Simulation summary

crystal & symmetry & case & lab value & method & result \\
\hline
hexagonal Zr$_5$Al$_3$N & #193 & (10$\bar{1}$0) surface plane & - & BEEF-vdW, on RPBE's structures & energy of adsorption E$_{ad}$ of hydrogen at the BEEF-vdW level -0.73 eV \\
full-Heusler Ru$_2$VGa & - & (111) surface plane & - & r²SCAN & surface formation energy 3.15 J/m^2 \\
Na4Hf3Ti9N16 & Pm & - & - & r²SCAN & mass density 6.11 g/cc; ΔE vs. competing phases 45 meV/atom; cohesive energy per atom 6.05 eV atom⁻¹; DOS at E$_F$ 0.24 per eV per atom \\
orthorhombic MgSb$_2$S$_4$ & #62 & Sn$_{Sb}$ & - & the study of a defect (r2SCAN, along one configuration coordinate) & Huang–Rhys parameter S of the defect center 17.9 \\
orthorhombic Sr$_3$ONF & #44 & - & - & HSE06 & computed E$_g$^dir 2.58 eV; bandgap calculated with spin–orbit coupling (SOC) 2.46 eV \\
orthorhombic ZnGaGeAs$_3$ & #20 & - & - & r2SCAN+rVV10 & volume 22.3 Å^3/atom \\
hexagonal KNiV$_3$O$_9$ & #188 & - & - & PBEsol & maximum local magnetic moment 1.43 Bohr magnetons; magnetisation μ$_{0M}$ 0.00 T; ferromagnetic stabilization energy relative to the lowest competing magnetic order -2 meV per magnetic atom \\
triclinic SnGe$_5$ & #2 & (110) surface plane & - & r2SCAN+rVV10 & surface formation energy 1.18 J/m^2 \\
orthorhombic Sr$_2$CaONF & #44 & - & - & HSE06 & computed energy band gap 2.61 eV \\
monoclinic Na$_6$Bi$_2$O & #15 & (111) surface plane & - & r²SCAN & r2SCAN-calculated energy of nondissociative adsorption of H$_2$ -0.09 eV \\
tetragonal LiAsN$_2$ & #122 & - & - & r2SCAN+rVV10 & total magnetic moment per atom 0.00 μ_B/atom \\
orthorhombic calcium chromite (CaCr$_2$O$_4$) & #63 & - & CaCr2O4 (Pnma): ordered moment = 2.88 μB (for Cr, 1.5 K, neutron powder diffraction) & HSE06 & maximum local magnetic moment 2.39 Bohr magnetons; magnetisation μ$_{0M}$ 0.00 T; ferromagnetic stabilization energy relative to the lowest competing magnetic order -33 meV per magnetic atom \\
Rh3Cu & P4/nmm & - & - & r²SCAN & formation energy per atom 0.02 eV atom⁻¹ \\
antiperovskite Ba$_3$SnO & #221 & - & - & r2SCAN+rVV10 & elongation of the Wulff shape 1; degree of flatness of the equilibrium particle shape 1; Wulff-averaged surface energy 0.67 J/m^2; ΔE$_f$ (5 nm particle) -1.504 eV atom⁻¹; Wulff shape sphericity Ψ 0.95 \\
orthorhombic SrIr$_2$B$_2$ & #70 & - & - & r²SCAN & computed energy band gap 0.00 eV \\
orthorhombic Rb$_2$LiCuMg$_2$Te$_4$ & #21 & - & - & r2SCAN+rVV10 & shear modulus 13 GPa; E 34 GPa \\